HSE06 with spin-orbit coupling gives InBa$_{2}$SbSe$_{5}$ (Cmc2$_{1}$) (on the r2SCAN+rVV10 structure) a theoretical bandgap of 1.4 eV. When InBa2SbSe5 (Cmc21) is measured, the band gap is 1.92 eV (powder).

GGA-PBE predicts that B1 praseodymium monoarsenide (remark: 4f levels left out) has a theoretical bandgap of 0.0 eV.

HSE gives kesterite copper zinc tin sulphide (on the r2SCAN structure) a theoretical bandgap of 1.3 eV.

G0W0@r²SCAN, plus r²SCAN's shift by spin-orbit coupling predicts that CsSbS$_{2}$ (P2$_{1}$/c) (on the r2SCAN+rVV10 structure) has a theoretical bandgap of 3.1 eV.

G0W0@r²SCAN gives calcium metaniobate (CaNb$_{2}$O$_{6}$) (Pbcn) (on the r2SCAN structure) a theoretical bandgap of 5.8 eV.

PBEsol+DMFT at 600 K with a fixed double counting, paramagnetic predicts that AgTlSe$_{2}$ (P$\bar{3}$1m) (on the r2SCAN+rVV10 structure) has a theoretical bandgap of 0.0 eV. When AgTlSe2 (phase not stated) is measured, the band gap is 0.72 eV.

HSE06 with spin-orbit coupling predicts that In$_{2}$Zn$_{2}$S$_{5}$ (R3m) (on the r2SCAN+rVV10 structure) has a theoretical bandgap of 0.8 eV. Experimentally, it has a band gap of 2.7 eV (IIIa, 300 K, direct, E perpendicular to c, absorption).

r²SCAN0 predicts that Zn3As2 (P42/nmc) has a theoretical bandgap of 1.5 eV. Measurements on Zn3As2 (tetragonal) find a band gap of 0.93 eV (300 K).

HSE predicts that Th2Se5 (Pbcn) (on the r2SCAN structure) has a theoretical bandgap of 1.4 eV.

B3LYP gives KAsSe2 (Cc) a theoretical bandgap of 2.7 eV.

HSEsol gives 3R-ZrCl2 (R3m) a theoretical bandgap of 1.4 eV.

G0W0@r²SCAN gives MgS (F-43m) (on the r2SCAN structure) a theoretical bandgap of 5.6 eV.